With LDA, we obtain for Ca2InNbO6 [P21/c] a calculated energy gap of 3.6 eV. With r²SCAN+D3, we obtain for EuMnO3 [Pnma] a V/N of 11 Å^3/atom. Measurements on it find a volume of 11.67 Å³/atom (diffraction). With HSE06+D3, we obtain for orthorhombic SrPbO3 [Pnma] an a-axis lattice constant of 5.928 angstrom, a unit cell dimension b of 8.245 angstrom and a c lattice constant of 5.796 angstrom. In experiments on it, a = 5.952 Å (14 K, powder XRD, on the paper's own axes). Calculations on stannite-type Cu2ZnGeSe4 with LDA yield a calculated energy gap of 0.0 eV. In experiments on Cu2ZnGeSe4 (I-4), the band gap is 1.38 eV (powder, diffuse reflectance).